| formula | symmetry | system | expt. | functional | remark | result |
|---|---|---|---|---|---|---|
| Cu3Se2Tl(110) surface | C2/m | thickness t = 11.1 Å | - | HSE06 | - | calculated energy band gap 1.7 eV |
| CsSbSn | P3m1 | substitutional Te impurity at the Sb site, substitution level 1/9 | - | LDA | doubtful: it includes the strain energy of another functional's geometry | substitution energy 0.0 eV |
| ordered SrCu2Sn0.5Ge1.5 | P-4m2 | neutral Cu-on-Sn antisite, relative to the pure elements, supercell of 40 atoms | - | PBEsol | - | E_f 0.7 eV |
| Br2Cl2CuRb2(001) surface | Cmce | thickness t = 10.7 Å | bulk Br2Cl2CuRb2 (Cmce): optical gap = 1.88 eV (powder, called the band gap by the source) | HSE06 | - | calculated energy band gap 2.2 eV |
| LaOSn | - | (100)-cut slab, slab thickness of about 10 Å, indexed in the ordered cell, La atoms nearest the surface replaced with Lu | - | r2SCAN | doubtful | E_vac − E_F 3.5 eV |
| HfSe3TeV | Cm | atomically thin sheet, layer count 1 | - | rVV10 | - | cleaving energy 0.4 J/m2 |
| MnP-type palladium monosilicide | Pnma | - | - | r2SCAN+SOC | - | N(E) within ~0.4 eV of E_F 0.265 states/eV per atom |
| sodium bifluoride | Pnnm | neutral H monovacancy, 32-atom simulation cell | - | M06-SX | doubtful | calculated largest eigenvalue gap in the neighborhood of the Fermi level 5.096 eV |
| Co6MgZn6 | Immm | neutral Co monovacancy (site 1 of 2), 26-atom simulation cell | - | PBEsol+DMFT | - | largest long-lived d-shell local moment in the paramagnetic state 0.911 Bohr magnetons; largest instantaneous d-shell magnetic moment 1.559 Bohr magnetons |
| P2PtSi3 | P1 | substitutional B impurity at the Si site (site 1 of 6), 16.7% B substitution | - | HSE06 | - | calculated largest eigenvalue gap in the neighborhood of the Fermi level 0.542 eV; calculated gap between the highest occupied and lowest unoccupied levels 0.000 eV |
| IrCoCuAl | - | (110) film, about 8 Å thick, with Ga for the outermost Al | - | HSE03 | - | calculated energy band gap 0.0 eV |
| AgTiVZr3 | I4/mmm | - | - | AM05 | doubtful: it includes the strain energy of another functional's geometry | E_f 0.1 eV atom⁻¹ |
| Ag2Cu2In(10-11) surface | R-3m | thickness t = 5.0 Å | - | HSE06 | doubtful: it includes the strain energy of another functional's geometry | E_surf 0.6 J/m2 |
| Pd5V2(001) surface | C2/c | thickness t = 10.4 Å | - | HSE06 | - | N(E) within ~0.2 eV of E_F 0.358 states/eV per atom; degree of spin polarisation around E_F 2.22 %; max. atomic spin moment m_s 1.997 Bohr magnetons |
| Sc3HfPt12 | P4/mmm | neutral Sc vacancy (site 1 of 2), 32-atom cell | - | PBEsol | - | N(E) within ~0.4 eV of E_F 0.643 states/eV per atom |
| AuCa2Sr | P4mm | - | - | PBEsol | without LO-TO splitting | highest phonon wavenumber at q = 0 (without LO–TO splitting) 170 cm-1 |